Formula  Symmetry  System  Method  Result  observed
GaAlO3  R32  -2% (0001) biaxial strain  DFT (PBEsol)  computed band gap 4.35 eV  GaAlO3 (alloy, R-3c): band gap = 6.45 eV (film, XPS energy-loss onset)
hematite (ferric oxide)  -  -  DFT (r2SCAN)  lattice constant a 5.041 Å; lattice constant c 13.73 Å; density 5.266 g/cm³; mean distance to the nearest neighbour 1.920 Å; shortest distance from O to its first shell of neighbours 1.920 Å; longest distance from O to its first shell of neighbours 1.920 Å  a = 5.034, c = 13.75 Å (hematite (α, corundum)), density = 5.26 g/cm³ (hematite, from specific gravity)
ringwoodite (magnesium orthosilicate)  -  -  DFT (PBE)  formation energy -2.77 eV per atom  formation enthalpy = -2130 kJ/mol (298.15 K)
In2BP3  P3m1  -  MACE-MPA-0 (machine-learned potential)  formation energy 0.12 eV per atom  -
RbLiMgF4  P4/mmm  at 4 gigapascals  DFT (PBEsol)  lattice constant a 3.818 Å; lattice constant c 6.540 Å; density 3.357 g/cm³; mean distance to the nearest neighbour 2.069 Å; shortest distance from Li to its first shell of neighbours 1.909 Å; longest distance from Li to its first shell of neighbours 1.909 Å  -
Pb2ZrNbO6  P4/mmm  under uniaxial strain of -1.5% in the [110] direction  DFT (PBEsol)  lattice constant a 4.082 Å; lattice constant c 8.195 Å; density 8.450 g/cm³; mean distance to the nearest neighbour 2.188 Å; shortest distance from Nb to its first shell of neighbours 1.991 Å; longest distance from Nb to its first shell of neighbours 2.041 Å  -
Ag2GaAlO4  C2/m  at 5 gigapascals  PET-OMAD-S+D3(BJ) (machine-learned potential)  volume 10.3 Å³ per atom  -
Ga2B3N4As  Imm2  -  DFT (LDA)  formation energy -0.69 eV per atom  -